DFT results

PBE+U gives GdSBr (P2_1/c) a theoretical lowest unoccupied minus highest occupied band energy on the Brillouin-zone sampling grid (can exceed the band gap, 0 if smaller than 0.1 eV) of 2.70 eV. DFT (PBEsol) predicts that R8 Ge (R-3) has a crystallographic density Dx of 5.882 g/cm³, a mean nearest-neighbour (NN) spacing of 2.481 angstrom, an a-axis length of 9.848 angstrom, a c of 5.859 angstrom and a mean distance between the germanium site and the 4 closest atoms of 2.489 angstrom. In experiments on Ge (α, Fd-3m), the density is 5.32 g/cm³. PW91 gives the tantalum chloride Ta2Cl (C2/m) an average DOS within approximately ±0.2 eV of the Fermi level of 0.663 states/eV per atom and an average vF of 4.125 10⁵ m/s. WC predicts that Zr2CN (P4/mmm) has an average DOS within approximately ±0.4 eV of the Fermi level of 0.266 states/eV per atom. DFT (PBEsol) gives GeS (R3m) a theoretical minimum direct energy gap of 0.288 eV. Measurements on GeS (Pnma) find a smallest direct gap of 1.7 eV (single crystal, 20 K, photoreflectance). DFT (r2SCAN) gives TiGeSiO6 (P2) (-1% isotropic strain within the (001) plane) (remark: doubtful) a me* of 3.17 mₑ. DFT (r2SCAN) gives Gd3CeO4 (Amm2) a magnetic moment of 3.18 μB/atom. DFT (LDA) predicts that CoSi (Pm-3m) (on the lattice of OsSi) has a magnetic moment of 0.32 μB/atom. GW (G0W0 from PBE) predicts that rutile GeO2 (P42/mnm) (at 10 GPa) has a theoretical E_gap of 3.93 eV. Experimentally, GeO2 (rutile, P42/mnm) at ambient pressure has a band gap of 4.6 eV. DFT (PBEsol) gives the scandium indium nitride ScInN2 (C2/m) (+0.8% isotropic strain within the (001) plane) (remark: doubtful) a directional harmonic mean hole mass ⟨1/mh*⟩⁻¹ of 0.560 mₑ. DFT (PBEsol) predicts that the barium scandium tantalum oxide Ba2ScTaO6 (Pmm2) (-1% isotropic strain within the (010) plane) has a wavenumber of the lowest-lying optical phonon at the Brillouin zone centre (negative if imaginary) of 64.88 cm^-1. PET-OMAD-S (machine-learned potential) predicts that the magnesium zinc oxide MgZn5O6 (P3m1) (+3% isotropic strain within the (10-10) plane) has a ΔE vs. the undeformed cell of 11.97 meV atom⁻¹ and a direction-averaged in-plane stress σip (positive for tension) of 5.372 GPa.